Computed values

r²SCAN run on FeCoPtNi (Pmm2), [010] axis strained by +1.6%, remaining dimensions unchanged finished: net magnetic moment μ = 1.51 μB/atom [experiment: unstrained Fe0.25Co0.25Ni0.25Pt0.25 (alloy, Fm-3m): saturation moment per atom = 1.456 μB (50 K, isothermal magnetization curve)]
GW (G0W0@PBE) run on wurtzite gallium nitride (P63mc) finished: theoretical bandgap = 2.80 eV [experiment: band gap = 3.3 eV (298 K)]
PBEsol run on YScIn2N4 (R-3m) finished: volume = 12.6 Å3/atom
PBE run on spinel ZnIn2O4 (Fd-3m), +2% uniaxial strain along [111] (remark: doubtful) finished: orientationally averaged effective hole mass (harmonic average) = 1.576 m_0
LDA run on Sc4GeO8 (C2/m) finished: volume = 11.4 Å3/atom
PBE run on Heusler FeCo2Ge, under 2.5 GPa pressure finished: theoretical bandgap = 0.00 eV
rev-vdW-DF2 run on CaYAsS (P4/mmm) finished: formation energy from the elements = -1.94 eV per atom
r²SCAN run on zirconium nitride (P63/mmc), -1% isotropic strain within the (11-20) plane (remark: without LO-TO splitting) finished: highest-frequency Γ mode without LO–TO splitting = 644 cm⁻¹
LDA (VWN) run on KCuH3 (Pm-3m) (remark: doubtful) finished: density of states N(E) averaged over approximately EF ± 0.2 eV = 0.140 states/eV per atom
r²SCAN run on HfWN2 (P-6) finished: density of states N(E) averaged over approximately EF ± 0.4 eV = 0.145 states/eV per atom
LDA run on trinickel aluminide (Pmmn) finished: density of states N(E) averaged over approximately EF ± 0.2 eV = 1.193 states/eV per atom
PBE+D3(BJ) run on LaIBr (P-6m2) finished: unit-cell parameter a = 4.165 Å, cell parameter along the c axis = 14.34 Å, mass density = 5.332 g/cm^3, avg. NN distance rNN = 3.135 Å